- CoNiAl2 [No. 4], P = 6 GPa: PBEsol density of states within about 0.2 eV of the Fermi level 0.745 states/eV per atom
- GeBi4Te7 [No. 164]: rev-vdW-DF2 lattice constant a 4.390 Å, lattice constant c 23.98 Å, density 7.476 g/cm³, mean distance to the nearest neighbour 3.083 Å, shortest distance from Ge to its first shell of neighbours 3.025 Å, longest distance from Ge to its first shell of neighbours 3.025 Å; vs measured: a = 4.36, c = 23.92 Å (powder XRD), density 7.61 g/cm³ (hexagonal)
- Sr2MnO3 [No. 71]: r²SCAN calculated band gap 0.00 eV
- Nb3MoS8 [No. 8], +2.4% isotropic strain within the (100) plane: PBE+D3(BJ) density of states within about 0.4 eV of the Fermi level 0.532 states/eV per atom, energy relative to the unstrained cell 14.94 meV/atom, mean in-plane stress, positive in tension 5.550 GPa
- GeFe2O4 [Fd-3m]: PBE formation energy -1.23 eV per atom
- RuNiSi [No. 216]: r²SCAN volume 13.6 Å³ per atom
- elpasolite Cs2LiYCl6 [No. 225]: r²SCAN calculated smallest direct gap 5.463 eV; vs measured: band gap 7.5 eV (estimate from optical spectroscopy)
- AgCuGa [No. 107]: PET-OMAD-S (machine-learned potential) formation energy -0.03 eV per atom
- ThFe4Al8 [I4/mmm]: PBEsol density of states within about 0.4 eV of the Fermi level 0.585 states/eV per atom, spin polarisation near the Fermi level -27.24 %, shear modulus (Hill average) 93.38 GPa, Young's modulus (Hill average) 228.1 GPa, elastic constant C11 297.7 GPa, elastic constant C12 51.87 GPa
- Pb2NbZrO6 [No. 225]: PBE lowest optical phonon at the zone centre (negative if imaginary) -102.2 cm⁻¹
- zinc blende SiGe [No. 216], +1.6% biaxial (110) strain at constant perpendicular cell length: PBEsol lowest optical phonon at the zone centre (negative if imaginary) 390.1 cm⁻¹
- MnFePt [No. 42], -4.5% axial strain along [001] at fixed cross-section: PBE calculated band gap 0.00 eV
- Co2Ag2AlBi [P3m1]: PBE volume 18.5 Å³ per atom
- AgBiV4O12 [No. 2], +3% axial strain along [010] at fixed cross-section: PBE mean distance to the nearest neighbour 1.800 Å, shortest distance from V to its first shell of neighbours 1.631 Å, longest distance from V to its first shell of neighbours 2.012 Å
- Pd3Au2CuSn6 [P-3m1]: revPBE formation energy -0.25 eV per atom
- h-BN, -1.5% axial strain in the [1-100] direction: rev-vdW-DF2 calculated band gap 3.54 eV; vs measured: unstrained BN (hexagonal (α-BN), P63/mmc): band gap 6.0 eV (approximate)
- 2H-SnS2, +0.5% isotropic strain within the (0001) plane: GW (G0W0 from PBE) calculated band gap 2.00 eV; vs measured: unstrained SnS2 (P-3m1): band gap 2.17 eV
- PtPdGeSi [Pm], -1% uniaxial strain along [100]: LDA density of states within about 0.2 eV of the Fermi level 0.246 states/eV per atom
- CaI2 [No. 58], +1.6% axial strain in the [010] direction: r²SCAN energy relative to the unstrained cell 0.610 meV/atom, uniaxial stress, positive in tension 0.295 GPa
- Ba3AsPO8 [No. 160], +3% axial strain in the [0001] direction: HSE06@PBE calculated smallest direct gap 6.473 eV
- Sb2TiFeO6 [No. 25]: PET-OMat-S (machine-learned potential) (remark: not the ground state) volume 14.1 Å³ per atom
- NaFeO2 [C2/m], -1% biaxial strain in the (100) plane: SevenNet-0+D3(BJ) (machine-learned potential) energy relative to the unstrained cell 1.439 meV/atom, mean in-plane stress, positive in tension -2.169 GPa
- Cs2InBiF6 [Fm-3m]: r²SCAN electron effective mass 0.43 electron masses
- GeSi3C4 [Pmm2], -3% biaxial strain in the (001) plane: LDA volume 10.3 Å³ per atom
- Ga2TeSe [No. 187], P-6m2 site ordering, fraction of unlike pairs = 5%: PBE+D3(BJ) density 5.272 g/cm³, mean distance to the nearest neighbour 2.517 Å, lattice constant a 3.934 Å, lattice constant c 32.53 Å
- Sn2SeH2 [No. 12]: LDA (remark: doubtful: it includes the strain energy of another functional's geometry) formation energy -0.01 eV per atom
- rutile MnF2 [P42/mnm]: MACE-MPA-0 (machine-learned potential) (remark: not the ground state) volume 13.9 Å³ per atom; vs measured: volume 13.10 Å³/atom (diffraction)
- MgZnO2 [No. 31], +3% axial strain along [010] at fixed cross-section: HSE06@PBE calculated smallest direct gap 3.336 eV; vs measured: MgZnO2 (alloy, P63mc): band gap 4.5 eV (film)
- Sn [Ia-3], +2% uniaxial strain along [001], other dimensions held: rev-vdW-DF2 density of states within about 0.2 eV of the Fermi level 0.324 states/eV per atom, energy relative to the unstrained cell 2.395 meV/atom, uniaxial stress, positive in tension 1.055 GPa
- HgInGaSe4 [Aem2]: LDA volume 25.8 Å³ per atom
- β-Sn3N4: LDA (VWN) (remark: doubtful: the gap is so narrow that the bands may be crossed or inverted) calculated smallest direct gap 0.103 eV; vs measured: Sn3N4 (γ, spinel, Fd-3m): band gap 1.55 eV
- hexagonal ZnTe [No. 186]: bond-order (force field) lowest optical phonon at the zone centre (negative if imaginary) 58.82 cm⁻¹